β-GaSe (space group P63/mmc) by DD-RSH-CAM with spin-orbit coupling -> theoretical E_gap 1.9 eV [experiment: band gap 2.0 eV]
orthorhombic MgV2O5 (space group Cmcm) by DFT-HSE06 -> E_form -2.7 eV per atom
orthorhombic MgTa2O6 (space group Pbcn) by DFT-r2SCAN -> mass density 7.84 g/cc, E_hull (compound itself excluded from the hull) -47 meV/atom, cohesive energy (E_coh) 6.99 eV per atom
KAg2Te2 (space group P21/m), (011) surface by r2SCAN+rVV10 (remark: perhaps lowered by a distortion) -> γ_surf 0.4 J/m²
GaSiSe (space group R-3m) by a fit to the RPA's screening (on r2SCAN's bands) -> reciprocal screening length 1.20 Å⁻¹
monoclinic K2LiNbO4 (space group P21/c) by DFT-HSE06 -> theoretical minimum direct band gap 5.70 eV, mass density 2.79 g/cc, E_hull (compound itself excluded from the hull) 13 meV/atom
orthorhombic CrNiB (space group Cmcm), non-spin-polarized by DFT-r2SCAN -> mass density 7.48 g/cc, cohesive energy (E_coh) 4.98 eV per atom, electronic DOS g(E_F) 0.766 per eV per atom
monoclinic Ba2SiTe4 (space group P21/m), (10-1) surface plane by DFT-r2SCAN -> γ_surf 0.2 J/m²